Computed values

| crystal | symmetry | case | functional | remark | result | experiment |
|---|---|---|---|---|---|---|
| ordered ZnSe0.75Te0.25 | P3m1, No. 156 | - | GGA-PBEsol | - | lowest Γ-point phonon frequency excluding acoustic modes (imaginary reported as negative) 36.46 cm^-1 | - |
| ordered Sn0.75Si0.25O2 | Cmmm, No. 65 | - | rigid-ion Morse (force field) | - | lowest Γ-point phonon frequency excluding acoustic modes (imaginary reported as negative) 157.6 cm^-1 | - |
| ScVSi2 | Pmma | - | MACE-MPA-0 (machine-learned potential) | - | lowest Γ-point phonon frequency excluding acoustic modes (imaginary reported as negative) 71.32 cm^-1 | - |
| Ni3Pd | Fm-3m, No. 225 | at 8 GPa | MEAM (force field) | - | lowest Γ-point phonon frequency excluding acoustic modes (imaginary reported as negative) 234.6 cm^-1 | - |
| ordered Ga0.875Al0.125P0.75Sb0.25 | Pm, No. 6 | - | MACE-MPA-0 (machine-learned potential) | - | lowest Γ-point phonon frequency excluding acoustic modes (imaginary reported as negative) 54.92 cm^-1 | - |
| copper gallium sulfide (CuGaS2) | P4/mmm, No. 123 | - | LDA | - | lowest Γ-point phonon frequency excluding acoustic modes (imaginary reported as negative) 68.23 cm^-1 | - |
| WMo2Si6 | C222 | +2% uniaxial strain along [100] | GGA-PBEsol | - | lowest Γ-point phonon frequency excluding acoustic modes (imaginary reported as negative) 169.3 cm^-1 | - |
| ordered SnS0.5Te0.5 | P4/mmm, No. 123 | at 0.5 GPa | RPBE | - | lowest Γ-point phonon frequency excluding acoustic modes (imaginary reported as negative) -121.3 cm^-1 | - |
| ordered Mo0.375W0.625N | Cm, No. 8 | - | PET-OMat-S (machine-learned potential) | - | lowest Γ-point phonon frequency excluding acoustic modes (imaginary reported as negative) 79.89 cm^-1 | - |
| silicon carbide (SiC) | Pmma, No. 51 | - | GFN1-xTB (tight binding) | - | lowest Γ-point phonon frequency excluding acoustic modes (imaginary reported as negative) 166.1 cm^-1 | - |
| Sc2GeSiO7 | Cm, No. 8 | at 12 GPa | GGA-PBE | - | lowest Γ-point phonon frequency excluding acoustic modes (imaginary reported as negative) 114.9 cm^-1; ε∞ (isotropic average) 3.726; directionally averaged long-wavelength refractive index 1.930 | - |
| Nb2RuCu | P4mm, No. 99 | - | PET-OMat-S (machine-learned potential) | - | lowest Γ-point phonon frequency excluding acoustic modes (imaginary reported as negative) 134.5 cm^-1 | - |
| Ba2TiSnO6 | Fm-3m, No. 225 | at 2 GPa | PET-OMat-S (machine-learned potential) | - | lowest Γ-point phonon frequency excluding acoustic modes (imaginary reported as negative) 120.6 cm^-1 | - |
| 8H-ZnS | P63mc | +4.5% uniaxial strain along [0001] | r²SCAN | - | lowest Γ-point phonon frequency excluding acoustic modes (imaginary reported as negative) 33.82 cm^-1; ε∞ (isotropic average) 5.454; directionally averaged long-wavelength refractive index 2.336 | unstrained ZnS (F-43m): refractive index 2.37 (at 589 nm); unstrained ZnS (sphalerite, F-43m): electronic permittivity 5.2 |
| rock-salt zirconium nitride | - | -3% biaxial strain in the (001) plane | PET-MAD-S 1.6 (machine-learned potential) | - | lowest Γ-point phonon frequency excluding acoustic modes (imaginary reported as negative) 452.7 cm^-1 | - |
| hexagonal gadolinia | P-3m1, No. 164 | - | GGA-PBEsol | - | lowest Γ-point phonon frequency excluding acoustic modes (imaginary reported as negative) 103.0 cm^-1 | - |
| LiAgB2C2 | P-3m1, No. 164 | - | MACE-MPA-0 (machine-learned potential) | - | lowest Γ-point phonon frequency excluding acoustic modes (imaginary reported as negative) -78.95 cm^-1 | - |
| TaNbMoP3 | R3, No. 146 | - | GGA-PBEsol | - | lowest Γ-point phonon frequency excluding acoustic modes (imaginary reported as negative) 169.0 cm^-1 | - |
| ThMn2Si2 | I4/mmm, No. 139 | - | PET-OMat-S (machine-learned potential) | not the ground state | lowest Γ-point phonon frequency excluding acoustic modes (imaginary reported as negative) 137.3 cm^-1 | - |
| GaIn3PSb2As | Pm | - | PET-OMat-S (machine-learned potential) | - | lowest Γ-point phonon frequency excluding acoustic modes (imaginary reported as negative) 37.89 cm^-1 | - |
| ordered Mg0.5Zn0.5O | P3m1, No. 156 | - | GGA-PBEsol | - | lowest Γ-point phonon frequency excluding acoustic modes (imaginary reported as negative) 131.1 cm^-1; ε∞ (isotropic average) 3.802; directionally averaged long-wavelength refractive index 1.950 | - |
| MnRh6Co | P-6m2, No. 187 | - | MACE-MPA-0 (machine-learned potential) | - | lowest Γ-point phonon frequency excluding acoustic modes (imaginary reported as negative) 87.52 cm^-1 | - |
| ordered Ta0.5Nb0.5As | Imm2, No. 44 | -0.5% biaxial strain in the (001) plane | PET-OMat-S (machine-learned potential) | - | lowest Γ-point phonon frequency excluding acoustic modes (imaginary reported as negative) 131.3 cm^-1 | - |
| In3GaP4 | R3m | - | GFN1-xTB (tight binding) | - | lowest Γ-point phonon frequency excluding acoustic modes (imaginary reported as negative) 39.67 cm^-1 | - |
| Al3PAs2 | P3m1, No. 156 | +1.5% biaxial strain in the (0001) plane, other dimensions held | GGA-PBEsol | - | lowest Γ-point phonon frequency excluding acoustic modes (imaginary reported as negative) 67.20 cm^-1; ε∞ (isotropic average) 9.253 | - |
| WMoS2Se2 | P-6m2 | -1.2% biaxial strain in the (0001) plane | rev-vdW-DF2 | - | lowest Γ-point phonon frequency excluding acoustic modes (imaginary reported as negative) 25.81 cm^-1 | - |
| LaYO3 | P3m1 | +3% uniaxial strain along [11-20] | GGA-PBEsol | - | lowest Γ-point phonon frequency excluding acoustic modes (imaginary reported as negative) 119.7 cm^-1; ε∞ (isotropic average) 4.710; directionally averaged long-wavelength refractive index 2.170 | - |
| thallium(I) bromide (TlBr) | - | sheet | PET-OMAD-S (machine-learned potential) | - | lowest Γ-point phonon frequency excluding acoustic modes (imaginary reported as negative) 21.08 cm^-1 | - |
| wurtzite aluminum arsenide | P63mc, No. 186 | +1.5% shear strain between [0001] and [11-20] | GGA-PBEsol | - | lowest Γ-point phonon frequency excluding acoustic modes (imaginary reported as negative) 67.03 cm^-1; ε∞ (isotropic average) 9.588 | unstrained AlAs (zincblende, F-43m): electronic permittivity 8.16 |
| 2H-aluminum phosphide | - | -3.6% biaxial strain in the (11-20) plane | WC | - | lowest Γ-point phonon frequency excluding acoustic modes (imaginary reported as negative) 86.09 cm^-1 | - |
| ordered CoGa0.5Al0.5 | P4/mmm, No. 123 | -0.8% biaxial strain in the (100) plane | GGA-PBE | - | lowest Γ-point phonon frequency excluding acoustic modes (imaginary reported as negative) 186.9 cm^-1 | - |
| ordered HgS0.5Se0.5 | P3m1, No. 156 | +2.4% biaxial strain in the (0001) plane, other dimensions held | LDA | - | lowest Γ-point phonon frequency excluding acoustic modes (imaginary reported as negative) 23.30 cm^-1 | - |